compound	space group	case	functional	remark	result	experimental value
trigonal Hf4Si2CO	P-3m1	-	SevenNet-0 (machine-learned potential)	doubtful: it relaxed to a cell whose proportions differ from the given one's by over 8%	lowest optical-branch frequency at the BZ center (negative for an imaginary mode) 61.04 cm⁻¹	-
tetragonal Ru3Ni	P4/mmm	-	PET-OMat-S (machine-learned potential)	-	lowest optical-branch frequency at the BZ center (negative for an imaginary mode) 138.3 cm⁻¹	-
trigonal praseodymium oxytelluride (Pr2O2Te)	P-3m1	-	MACE-MPA-0 (machine-learned potential)	-	lowest optical-branch frequency at the BZ center (negative for an imaginary mode) 86.43 cm⁻¹	-
TiSiO4	Cmmm	-	DFT-PBEsol	-	lowest optical-branch frequency at the BZ center (negative for an imaginary mode) 81.17 cm⁻¹	-
tetragonal YCuZnIn2	I4mm	-	PET-OMat-S (machine-learned potential)	-	lowest optical-branch frequency at the BZ center (negative for an imaginary mode) 70.50 cm⁻¹	-
tetragonal FeCoPd6	P4/mmm	-	rVV10	-	lowest optical-branch frequency at the BZ center (negative for an imaginary mode) 94.53 cm⁻¹	-
Zn3SnHg2S6	P1	-	MACE-MPA-0 (machine-learned potential)	-	lowest optical-branch frequency at the BZ center (negative for an imaginary mode) 30.71 cm⁻¹	-
Y2Mn3CoSi4	P-4m2	-	DFT-PBEsol	-	lowest optical-branch frequency at the BZ center (negative for an imaginary mode) 124.6 cm⁻¹	-
tetragonal Sc5Sb4S	I4/m	-	PET-OMat-S (machine-learned potential)	-	lowest optical-branch frequency at the BZ center (negative for an imaginary mode) 33.67 cm⁻¹	-
Pt3CoCu6Al2	Cm	-	SevenNet-0 (machine-learned potential)	-	lowest optical-branch frequency at the BZ center (negative for an imaginary mode) 57.14 cm⁻¹	-
orthorhombic BaAg2HfSe4	I222	-	PET-OMAD-S (machine-learned potential)	-	lowest optical-branch frequency at the BZ center (negative for an imaginary mode) 23.90 cm⁻¹	-
orthorhombic PtCuPS2	Cmc21	-	MACE-MPA-0 (machine-learned potential)	-	lowest optical-branch frequency at the BZ center (negative for an imaginary mode) 75.02 cm⁻¹	-
tetragonal LuYMg6	P4/mmm	-	PET-OMAD-S (machine-learned potential)	-	lowest optical-branch frequency at the BZ center (negative for an imaginary mode) 37.96 cm⁻¹	-
cubic cesium hexafluorostannate (Cs2SnF6)	Fm-3m	-	DFT-PBEsol	doubtful: two programs disagree under PBEsol	lowest optical-branch frequency at the BZ center (negative for an imaginary mode) 31.42 cm⁻¹	-
monoclinic ZrTeSe4	C2/m	-	rev-vdW-DF2	-	lowest optical-branch frequency at the BZ center (negative for an imaginary mode) 34.34 cm⁻¹	-
tetragonal TaFeNi2	I4/mmm	-	PET-OMat-S (machine-learned potential)	-	lowest optical-branch frequency at the BZ center (negative for an imaginary mode) 172.7 cm⁻¹	-
tetragonal CsRbBrI	P4/mmm	uniaxial [100] strain of -1%	PET-OMAD-S (machine-learned potential)	-	lowest optical-branch frequency at the BZ center (negative for an imaginary mode) 24.65 cm⁻¹	-
cubic Nb4Mn4Ni4GaSi3	P-43m	-	MACE-MPA-0 (machine-learned potential)	-	lowest optical-branch frequency at the BZ center (negative for an imaginary mode) 18.96 cm⁻¹	-
trigonal CrVHfN3	P3m1	-	SevenNet-0 (machine-learned potential)	-	lowest optical-branch frequency at the BZ center (negative for an imaginary mode) 77.15 cm⁻¹	-
trigonal Mg2Y3Sn	P-3m1	-	DFT-PBEsol	-	lowest optical-branch frequency at the BZ center (negative for an imaginary mode) 76.47 cm⁻¹	-
rhombohedral Ga7Sb3As4	R3m	-	MACE-MPA-0 (machine-learned potential)	-	lowest optical-branch frequency at the BZ center (negative for an imaginary mode) 26.97 cm⁻¹	-
hexagonal GaBN2	P-6m2	-	BEEF-vdW	doubtful: it relaxed to a cell whose proportions differ from the given one's by over 8%	lowest optical-branch frequency at the BZ center (negative for an imaginary mode) -150.2 cm⁻¹	-
KInO2	R-3m	-	MACE-MPA-0 (machine-learned potential)	-	lowest optical-branch frequency at the BZ center (negative for an imaginary mode) -115.8 cm⁻¹	-
rhombohedral cesium iodate (CsIO3)	R3m	(0001) biaxial strain, ε = -2.4%	DFT-PBEsol	-	lowest optical-branch frequency at the BZ center (negative for an imaginary mode) 82.76 cm⁻¹	-
HgCdSTe	R3m	-	DFT-PBEsol	-	lowest optical-branch frequency at the BZ center (negative for an imaginary mode) 19.41 cm⁻¹	-
cubic Sc2PdAg	Fm-3m	-	WC	-	lowest optical-branch frequency at the BZ center (negative for an imaginary mode) 80.10 cm⁻¹	-
monoclinic Tl4RuO4	C2/m	-	MACE-MPA-0 (machine-learned potential)	doubtful: it relaxed to a cell whose proportions differ from the given one's by over 8%	lowest optical-branch frequency at the BZ center (negative for an imaginary mode) -71.27 cm⁻¹	-
triclinic C8H12O4	P-1	at p = 8 GPa	HSE06+D3(BJ)	-	lowest optical-branch frequency at the BZ center (negative for an imaginary mode) 102.4 cm⁻¹	-
monoclinic Rb3CsAg2Bi2	Pm	-	DFT-r2SCAN	-	lowest optical-branch frequency at the BZ center (negative for an imaginary mode) 33.02 cm⁻¹	-
tetragonal Mn2CrSi	I4/mmm	-	DFT-PBEsol	doubtful	lowest optical-branch frequency at the BZ center (negative for an imaginary mode) 109.8 cm⁻¹	-
trigonal barium tetragermanate (BaGe4O9)	P321	-	DFT-r2SCAN	-	lowest optical-branch frequency at the BZ center (negative for an imaginary mode) 51.94 cm⁻¹; average electronic part of the relative permittivity 3.240; n_avg (long-wavelength limit, mean over directions) 1.800; birefringence (ne − no) -0.020	refractive index = 1.783 (at 589 nm, along c, polarizing microscope)
tetragonal BeNa2GeO4	I-4	-	SevenNet-0 (machine-learned potential)	-	lowest optical-branch frequency at the BZ center (negative for an imaginary mode) 127.8 cm⁻¹	-